| Formula | Space group | Case | Functional | Remark | Result | measured |
|---|---|---|---|---|---|---|
| tungsten molybdenum oxide (W₂MoO₉) | Cmmm | (100) in-plane biaxial strain of -0.8% | MACE-MPA-0 (machine-learned potential) | - | energy relative to the unstrained structure 2.682 meV per atom; mean biaxial stress (tension positive) -3.482 GPa | - |
| magnesium tin zinc oxide (MgSn₃Zn₂O₆) | P3m1 | - | r²SCAN+rVV10 | - | cell volume per atom 16 A^3/atom | - |
| Ge₅Si₉ | R3m | +1.5% axial strain in the [0001] direction | LDA | - | theoretical VBM–CBM gap 0.3 eV | - |
| TiTaRuCu intermetallic | F4̄3m | - | GGA-PBE | - | mean density of states in a window of roughly ±0.2 eV centred on E_F 0.800 states/eV per atom; average electron speed at the Fermi level 2.624 10⁵ m/s | - |
| InSb (indium antimonide) | Pmmn | - | r²SCAN | doubtful: it includes the strain energy of another functional's geometry | formation enthalpy 0.0 eV/atom | InSb (F-43m): formation enthalpy = -30.5 kJ/mol |
| indium scandium oxide (InSc₃O₆) | Cm | same cell size and shape as InGa₃O₆ | GGA-PBEsol | - | theoretical minimum direct band gap 3.914 eV | - |
| vanadium chromium cobalt carbide (V₃Cr₆Co₃C₂) | Imm2 | - | GGA-PBE | - | cell parameter a 7.517 angstrom; b-axis lattice constant 7.588 angstrom; lattice parameter c 10.72 angstrom | - |
| CsCl-type CsBr | Pm-3m | - | r²SCAN+D3(BJ) | - | cell volume per atom 39 A^3/atom | - |
| ordered Hf₀.₂₅Zr₀.₇₅Se₂ | Cmmm | - | LDA | doubtful | mean density of states in a window of roughly ±0.4 eV centred on E_F 0.458 states/eV per atom | - |
| MnCoSe | F-43m | - | revPBE | - | theoretical VBM–CBM gap 0.0 eV | - |
| WMoSSe₃ | P3m1 | - | GFN1-xTB (tight binding) | - | cell volume per atom 19 A^3/atom | - |
| alpha-tantalum | - | - | GGA-PBEsol | doubtful | D_calc 16.96 g/cm³; avg. NN distance r_NN 2.844 angstrom; mean distance d_avg of the 8 nearest atoms from the Ta site 2.844 angstrom | density = 16600 kg/m³ (at STP) |
| scandium thallium sulfide (ScTlS₂) | P6₃/mmc | +2% equibiaxial strain in (101̄0), other strain components zero | LDA | - | theoretical minimum direct band gap 1.579 eV | - |
| ordered Cd₀.₅Zn₀.₅S | P4̄m2 | - | AM05 | - | electron band mass 0.15 mₑ | - |
| HfZrTi2Si4 | Pm | - | PET-OMAD-S (machine-learned potential) | - | arithmetic mean of the Voigt and Reuss shear moduli 90.40 GPa; polycrystalline Young's modulus (Hill) 224.0 GPa | - |
| copper indium aluminum telluride (Cu₂InAlTe₄) | I4̄ | - | GGA-PBEsol | - | cell volume per atom 28 A^3/atom | - |
| Rh₃Co₇ intermetallic | P3m1 | (0001) in-plane biaxial strain of +1% | GGA-PBEsol | - | cell volume per atom 12 A^3/atom | - |
| scandium aluminum indium nitride (Sc₈AlInN₁₀) | P2/m | - | HSE | doubtful: the step to a band edge, which was taken from another method's bands, may not hold here | theoretical VBM–CBM gap 1.3 eV | - |
| Ga6AlAs6Sb | Cm | -1.6% biaxial strain in the (001) plane | GGA-PBEsol | - | electron band mass 0.03 mₑ | - |
| ordered Hf₀.₂₅Zr₀.₇₅O₂ | Pm | - | MACE-MPA-0+D3(BJ) (machine-learned potential) | - | lowest optical phonon frequency at Γ (imaginary shown as negative) 90.38 cm-1 | - |
| niobium tungsten silicide (NbW₃Si₄) | Pmm2 | - | GGA-PBEsol | - | D_calc 10.51 g/cm³; avg. NN distance r_NN 2.520 angstrom; cell parameter a 3.086 angstrom; b-axis lattice constant 7.220 angstrom; lattice parameter c 5.369 angstrom; mean distance d_avg of the 12 nearest atoms from the Nb site 2.831 angstrom | - |
| zinc tin oxide (ZnSnO₂) | P4mm | - | rev-vdW-DF2 | - | theoretical VBM–CBM gap 1.5 eV | - |
| HfN | P63/mmc | - | PET-OMat-S (machine-learned potential) | - | arithmetic mean of the Voigt and Reuss shear moduli 144.6 GPa; polycrystalline Young's modulus (Hill) 360.9 GPa; C11 459.9 GPa; C12 143.6 GPa; C13 117.7 GPa; C33 472.1 GPa | HfN (Fm-3m): shear modulus = 141 GPa (isotropic average); HfN (rock salt, Fm-3m): Young's modulus = 498 GPa (orientation average from single-crystal elastic constants) |
| MnFe₃Pt₄ intermetallic | I4/mmm | - | PET-OMat-S (machine-learned potential) | not the ground state | arithmetic mean of the Voigt and Reuss shear moduli 72.63 GPa; polycrystalline Young's modulus (Hill) 191.2 GPa; C11 282.1 GPa; C12 74.29 GPa; C13 151.8 GPa; C33 252.7 GPa | - |
| AuCuSn₈ intermetallic | C222 | (001) in-plane biaxial strain of -1% | GGA-PBE | - | cell volume per atom 25 A^3/atom | - |
| potassium iron sulfide (KFe₂S₆) | Fd3̄m | - | MACE-MPA-0 (machine-learned potential) | not the ground state | longitudinal sound speed in the polycrystalline material 4.359 km s⁻¹; polycrystalline transverse sound velocity 1.626 km s⁻¹; elastic-constant Debye temperature T_D 202.0 K | - |
| ordered Mg₀.₁₂₅Zn₀.₈₇₅O | Pm | -1.5% axial strain in the [001] direction | GGA-PBE | - | cell volume per atom 12 A^3/atom | - |
| silicon-XII | - | - | Stillinger-Weber (force field) | - | C11 74.65 GPa; C12 65.58 GPa; C13 74.16 GPa; C33 145.3 GPa; C44 14.58 GPa | - |
| CsKH₂F₄ | I422 | (001) in-plane biaxial strain of +2.4% | HSE06@PBE | - | theoretical VBM–CBM gap 8.7 eV | - |
| PbAsO₃ | Fm3̄m | under 8 GPa | GGA-PBEsol | - | cell volume per atom 12 A^3/atom | - |
| Fe₄PtNi₃ intermetallic | P4/mmm | - | PET-OMat-S (machine-learned potential) | - | lowest optical phonon frequency at Γ (imaginary shown as negative) 113.4 cm-1 | - |
| Cu₂CoNi intermetallic | I4̄m2 | - | PET-OMat-S (machine-learned potential) | - | cell volume per atom 11 A^3/atom | - |